Computed values

When CdHg2Te3 (C2, No. 5) (+0.75% [100] uniaxial strain) is calculated with PBEsol, the electron effective mass is 0.38 m_e. When Co6PbSb (P4/mmm, No. 123) is calculated with PBEsol, the net magnetization is 0.68 μB per atom. We ran PET-MAD-S 1.6 (machine-learned potential) on InAlSb2 (R3m) and found that its average volume per atom is 32.1 Å^3/atom. When NiSe (P63/mmc) is measured, the volume is 15.55 Å³/atom (diffraction). When hexagonal nickel monoselenide (P63/mmc, No. 194) is calculated with MACE-MPA-0 (machine-learned potential), the average volume per atom is 15.6 Å^3/atom. We ran PBE on BaSrPb2O6 (P4/mmm, No. 123) and found that its crystallographic density Dx is 7.548 g cm⁻³, its mean distance to the closest neighbouring atom is 2.332 Å, its a-axis length is 4.325 Å, its lattice constant c is 8.648 Å and its mean distance d_avg of the 6 nearest atoms from the Pb site is 2.163 Å. We ran LDA on Pd3Al7 (Im-3m, No. 229) (remark: doubtful) and found that its electronic density of states near the Fermi level (within about 0.4 eV) is 0.250 states/eV per atom. We ran LDA on cinnabar-type mercury(II) selenide (+2.25% isotropic strain within the (0001) plane) and found that its lowest optical phonon frequency at Γ (imaginary shown as negative) is 27.25 cm-1. We ran r²SCAN on Ni3Hg2Ga (P4/mmm) and found that its electronic density of states near the Fermi level (within about 0.2 eV) is 0.523 states/eV per atom. When VW2N3 (R32) (R32 order with 58% unlike pairs) is calculated with RPBE (remark: doubtful: it includes the strain energy of another functional's geometry), the total energy with respect to the R32 configuration with 67% unlike-atom pairs is 7.922 meV atom⁻¹. Measurements on ScS (Fm-3m) find a volume of 17.23 Å³/atom (diffraction). When rock-salt scandium monosulphide is calculated with MACE-MPA-0 (machine-learned potential), the average volume per atom is 17.6 Å^3/atom. We ran PBE on Sr2SnTiO6 (P4/mmm, No. 123) and found that its average volume per atom is 13.0 Å^3/atom. When TaNbN2 (Imm2) (-2% biaxial strain in the (100) plane) is calculated with PBEsol, the theoretical VBM–CBM gap is 0.00 eV. We ran PBEsol on InScN2 (P3m1, No. 156) (biaxially strained by +2% in the (0001) plane, cell otherwise fixed) and found that its mean distance to the closest neighbouring atom is 2.136 Å, its shortest N–neighbor distance in the first coordination shell is 2.111 Å and its first-shell N bond distance (max.) is 2.202 Å. When Ho3CdNiS7 (P63) is calculated with PBE, the average volume per atom is 20.8 Å^3/atom. We ran LDA on B2CS (R3m) (+2.4% biaxial strain in the (11-20) plane) and found that its theoretical VBM–CBM gap is 0.75 eV. We ran optB88-vdW on W2Mo2SSe7 (P3m1) (-1.6% biaxial strain in the (0001) plane) and found that its mh* (harmonic average over directions) is 1.252 m_e. When LiTi2N3 (Cmcm, No. 63) is calculated with PBEsol, the crystallographic density Dx is 3.654 g cm⁻³, the mean distance to the closest neighbouring atom is 1.933 Å, the a-axis length is 10.29 Å, the b is 6.227 Å, the lattice constant c is 4.107 Å and the mean distance d_avg of the 4 nearest atoms from the Ti site is 1.972 Å. We ran PET-OMAD-S (machine-learned potential) on MgPt2 (Fd-3m) and found that its polycrystalline shear modulus in the Voigt-Reuss-Hill approximation is 75.25 GPa, its E_Hill is 197.0 GPa, its stiffness matrix element C11 is 238.0 GPa, its stiffness matrix element C12 is 138.8 GPa, its stiffness matrix element C44 is 99.46 GPa and its Hill-averaged Poisson ratio is 0.309. When PtCuSn2 (P-3m1) is calculated with PBE, the formation energy is -0.32 eV/atom. In the lab, ZnO (P63mc) shows a static permittivity of 8.5 (wurtzite, averaged). When wurtzite zinc monoxide is calculated with PBEsol (remark: doubtful), the low-frequency dielectric constant is 10.6. We ran PBEsol on SnGe5Si10 (P1, No. 1) and found that its average volume per atom is 21.6 Å^3/atom. We ran PBE on LaYAl2O6 (R32, No. 155) and found that its lowest optical phonon frequency at Γ (imaginary shown as negative) is -83.99 cm-1. We ran CHGNet 0.3.0 (machine-learned potential) on a 2D slab of Mo2SeS3 (biaxial in-plane strain ε = +0.8%) (remark: without LO-TO splitting) and found that its top zone-centre optical mode is 401 cm-1. We ran PBEsol on Rb2SnGeBr6 (P4/mmm, No. 123) (keeping the Rb2SnGeI6 lattice) and found that its mh* (harmonic average over directions) is 0.123 m_e.